Calculated properties

In the lab, CoCr2O4 (Fd-3m) shows a highest zone-centre phonon of 687.6 cm⁻¹ (single crystal, 300 K, Raman). We ran HSE06 on spinel CoCr2O4 (space group Fd-3m) and found that its highest vibration at Γ, without the longitudinal shift, in HSE06 is 700 cm⁻¹, its strength of the strongest infrared line in HSE06 is 3299 km/mol per formula unit, its strength per volume of all the infrared lines in HSE06 is 67.48 km/mol per Å³, its share of the strongest infrared line in the strength of all, in HSE06 is 68 % and its frequency of the strongest infrared line in HSE06 is 478 cm⁻¹.
When Zn2WO4 (space group Imm2) is calculated with HSE06, the computed band gap is 1.72 eV.
When the Hf2ZnC(0001) surface (space group P6_3/mmc) is calculated with r2SCAN, the surface energy is 1.57 J/m2.
We ran r2SCAN on SrRh2Ge2 (space group I4/mmm) and found that its volume is 19.1 Å³/atom.
When calcite CaCO3 (space group R-3c) is calculated with r²SCAN+rVV10, the net moment is 0.00 μB/atom.
When MnSn(PO4)2 (space group P21/m) is calculated with r²SCAN+U, the bulk modulus is 44 GPa.
Experimentally, Y2O3 (Ia-3) has a thermal conductivity of 14 W/(m K) (293 K). When A-type Y2O3 (space group P-3m1) (temperature: 300) is calculated with HSE06, the lattice thermal conductivity in its best direction at 300 K by the Boltzmann equation in HSE06 is 5.10 W/(m K), the mean lattice thermal conductivity with one isotope of each element at 300 K by the Boltzmann equation in HSE06 is 5.08 W/(m K), the share of the heat-carrying phonons' scattering that is by four-phonon collisions at 300 K by the Boltzmann equation in HSE06 is 14.9 %, the free path beyond which half of the heat is carried at 300 K by the Boltzmann equation in HSE06 is 8.7 nm, the lattice thermal conductivity along a at 300 K by the Boltzmann equation in HSE06 is 5.10 W/(m K) and the lattice thermal conductivity along b at 300 K by the Boltzmann equation in HSE06 is 5.10 W/(m K).
We ran Meep, on r²SCAN on HfTa2C3 (space group P-3m1) and found that its wire-grid extinction ratio at 193 nm is 25.6 dB and its wire-grid transmittance at 193 nm is 29 %.